DFT results

Compound, Space group, System, Functional, Remark, Formation energy [eV per atom], lab value
Mn₂Fe₃Pt₂Ni, "Pmm2, orthorhombic", -, DFT (r2SCAN), not the ground state, -0.27, -
TaRu₅CoAl₅, "I4̄m2, tetragonal", -, OFR2, doubtful: it includes the strain energy of another functional's geometry, -0.67, -
BaAgP, "P6₃/mmc, hexagonal", -, RPA@r²SCAN, doubtful: it includes the strain energy of another functional's geometry, -0.85, -
TaW₆Ru, "P4/mmm, tetragonal", -, hybrid DFT (HSE06), -, 0.05, -
UCuBi2, P4/nmm, -, hybrid DFT (HSE06), not the ground state; doubtful: it includes the strain energy of another functional's geometry, -0.32, -
Pb₆CdSTe₆, "R3m, rhombohedral", -, WC, doubtful: it includes the strain energy of another functional's geometry, -0.41, -
KNaThCl₆, "Cm, monoclinic", -, DFT (r2SCAN), doubtful: it includes the strain energy of another functional's geometry, -2.32, -
NbSnSi₆C₄Ge₄, "Amm2, orthorhombic", -, DFT (r2SCAN), -, 0.30, -
LuHfNi₂Ga₄, "Amm2, orthorhombic", -, DFT-PBEsol, -, -0.64, -
cesium hexachlorostannate, "I4/mmm, tetragonal", started as P21/c, PET-MAD-S 1.6 (machine-learned potential), -, -1.81, -
Cu3Pd3C2, R32, -, DFT (r2SCAN), doubtful: it includes the strain energy of another functional's geometry, 0.35, -
Ca₅In₄Al, "P4/mmm, tetragonal", -, hybrid DFT (HSE06), -, -0.43, -
NbTi₂SSe₅, "P3m1, trigonal", -, DFT (LDA), doubtful: it includes the strain energy of another functional's geometry, -1.16, -
Ni3Pt5Si4, C2, -, LAK, doubtful: it includes the strain energy of another functional's geometry, -0.59, -
Ni₄Cu₅Ru₃, "P3m1, trigonal", -, hybrid DFT (HSE06), -, 0.21, -
YCoC, P42/mmc, -, PET-OMat-S (machine-learned potential), -, -0.37, -
sodium niobate, "P4mm, tetragonal", -, SCAN+rVV10, -, -2.82, "NaNbO3 (orthorhombic perovskite, Pbcm): formation enthalpy -1299 kJ/mol (powder, 298 K, oxide melt solution calorimetry with thermochemical cycle)"
Pu₂O₂Se, "P3̄m1, trigonal", -, DFT-PBEsol, -, -2.81, -
MgCd₂Zn₂O₅, "I4̄m2, tetragonal", -, MACE-MPA-0 (machine-learned potential), -, -1.62, -
IrNi3Ge2Si2, Amm2, -, DFT (r2SCAN), -, -0.29, -
HgSn3TeSe3, Amm2, -, optB88-vdW, doubtful: it includes the strain energy of another functional's geometry, -0.39, -
Ga₃Al₂P₂Sb₃, "I4̄m2, tetragonal", -, MACE-MPA-0 (machine-learned potential), -, -0.25, -
Ca₂PtZn₂, "Immm, orthorhombic", -, PET-OMat-S (machine-learned potential), -, -0.58, -
TaNbP₂, "Pc, monoclinic", -, DFT-PBEsol, -, -1.06, -